Computed values

AgVF6 (R-3, rhombohedral)
functional: LAK
volume per atom: 13.4 Å^3/atom

Cu2CdSiO2Te2 (C2, monoclinic)
functional: LAK
harmonic mean of the directional hole effective masses: 0.859 m₀

ZnAs2F12 (P-1, triclinic), at 6 GPa
functional: rev-vdW-DF2
volume per atom: 10.9 Å^3/atom

Nb3Ru4Ti (I4/mmm, tetragonal)
functional: PET-OMat-S (machine-learned potential)
ΔH_f: -0.31 eV per atom

monoclinic Y2O3, +4.5% biaxial strain in the (010) plane
functional: DFT (PBEsol)
calculated energy band gap: 3.78 eV
measured: unstrained Y2O3 (Ia-3): band gap 5.6 eV (approximate)

KAlO2 (P63/mmc, hexagonal)
functional: SevenNet-l3i5 (machine-learned potential)
ΔH_f: -2.34 eV per atom
measured: KAlO2 (Pbca): formation enthalpy -1141 kJ/mol (298 K)

SrF2 (P4/nmm, tetragonal)
functional: WC
calculated energy band gap: 6.47 eV

ZnS (P42/mnm, tetragonal)
functional: BEEF-vdW
volume per atom: 21.6 Å^3/atom
measured: ZnS (16-layer polytype, P63mc): volume 19.78 Å³/atom (diffraction)

GaAl6NAs6 (Cm, monoclinic), +1.2% uniaxial strain along [100]
functional: hybrid DFT (HSE06)
calculated energy band gap: 0.98 eV

LaLuO3 (P3m1, trigonal), -1.6% biaxial strain in the (11-20) plane
functional: DFT (r2SCAN)
conduction-band effective mass: 1.15 m₀

GaBN2 (R3m, rhombohedral)
functional: DFT (PBEsol)
volume per atom: 8.6 Å^3/atom

Ti2AlN (P63/mmc, hexagonal), -1.5% biaxial strain in the (11-20) plane
functional: DFT (r2SCAN)
lattice parameter a: 2.954 Å
unit-cell parameter c: 13.41 Å
density ρ: 4.432 g/cm3
mean nearest-neighbour distance: 2.239 Å
min. Al–1NN distance: 2.781 Å
maximum distance from Al to its first-shell neighbors: 3.005 Å
measured: unstrained Ti2AlN (H phase, hexagonal, P63/mmc): a = 2.994, c = 13.61 Å; unstrained Ti2AlN (hexagonal H phase, P63/mmc): density 4.29 g/cm³ (calculated from lattice parameters)

Na4GaCl5 (C2/m, monoclinic), -1% biaxial strain in the (001) plane
functional: DFT (PBEsol)
volume per atom: 22.5 Å^3/atom

RaAgSH (P4/nmm, tetragonal)
functional: TASK
harmonic mean of the directional hole effective masses: 1.071 m₀

Sc3InO6 (R3, rhombohedral)
functional: evGW0@r2SCAN
strong-absorption onset (α = 10 μm⁻¹): 6.383 eV
reflectance (589 nm): 10.92 %
refractive index n (λ = 589 nm): 1.987
k at 589 nm: 0.000
refractive index n (λ = 193 nm): 2.831
k at 193 nm: 0.173

IrNiSi (P4/nmm)
functional: PET-OMat-S (machine-learned potential)
bulk modulus: 219 GPa

Pb4SbBr5 (C2/m, monoclinic)
functional: DFT (PBEsol)
lowest zone-center optical phonon frequency (negative if imaginary): 14.65 cm^-1

Nb5Mn (P4/mmm, tetragonal), +1% uniaxial strain along [100]
functional: TPSS
electronic density of states near the Fermi level (within about 0.2 eV): 0.967 states/eV per atom

CaSnS3 (Cmcm, orthorhombic), on the lattice of SrSnS3
functional: DFT (PBEsol)
polycrystalline shear modulus in the Voigt-Reuss-Hill approximation: 25.99 GPa
Hill-averaged Young's modulus: 65.57 GPa
Poisson's ratio (Voigt–Reuss–Hill average): 0.262
aggregate compressional wave velocity V_P: 4.618 km s⁻¹
aggregate shear-wave velocity V_S: 2.624 km s⁻¹

anatase TiO2 (I41/amd), +1.5% shear strain between [001] and [110]
functional: DD-RSH-CAM
calculated E_g (direct): 4.950 eV
measured: unstrained TiO2 (anatase, I41/amd): smallest direct gap 3.5 eV

Sr2ZrSnO6 (Pmm2, orthorhombic)
functional: evGW@r2SCAN
calculated energy band gap: 6.40 eV

C36H30O6 (P-1, triclinic)
functional: PBE0-1/3
calculated E_g (direct): 2.874 eV

MnNbO3 (R-3c, rhombohedral)
functional: DFT (r2SCAN)
ΔH_f: -2.42 eV per atom

YAgSn (P63mc, hexagonal), +1.2% biaxial strain in the (0001) plane
functional: DFT (r2SCAN)
strain component in the direction normal to (0001): -0.768 %

Mg3CrO6 (R3, rhombohedral)
functional: DFT (r2SCAN)
elastic constant C13: 70.56 GPa
elastic constant C33: 232.1 GPa
elastic constant C44: 44.34 GPa
Poisson's ratio (Voigt–Reuss–Hill average): 0.304
aggregate compressional wave velocity V_P: 7.657 km s⁻¹
aggregate shear-wave velocity V_S: 4.064 km s⁻¹

La4PtSeS2 (Imma, orthorhombic), Imma order with 62% unlike pairs
functional: r2SCAN+SOC
remark: doubtful: it includes the strain energy of another functional's geometry
energy difference ΔE with respect to the P2/m ordered configuration: 7.194 meV atom⁻¹

Mg2Ga (C2/m, monoclinic)
functional: SevenNet-0 (machine-learned potential)
ΔH_f: -0.07 eV per atom
measured: Mg2Ga (P-62c): formation enthalpy -35.1 kJ/mol (referred to solid Mg and solid Ga)

fcc Sb (Fm-3m, cubic)
functional: DFT-LDA
volume per atom: 25.6 Å^3/atom
measured: volume 24.49 Å³/atom (diffraction)

In3Se2S (P3m1, trigonal)
functional: r2SCAN+D3(BJ)
harmonic mean of the directional hole effective masses: 0.255 m₀
polycrystalline shear modulus in the Voigt-Reuss-Hill approximation: 15.81 GPa
Hill-averaged Young's modulus: 39.93 GPa
elastic constant C11: 74.74 GPa
elastic constant C12: 24.62 GPa

WCu3 (P4/mmm, tetragonal)
functional: DFT (PBEsol)
ΔH_f: 0.19 eV per atom

PbCdSn2Se4 (P2, monoclinic)
functional: PET-MAD-S 1.6 (machine-learned potential)
ΔH_f: -0.53 eV per atom

Ba2Ru2AsPF2 (Imma, orthorhombic)
functional: DFT (PBEsol)
volume per atom: 19.7 Å^3/atom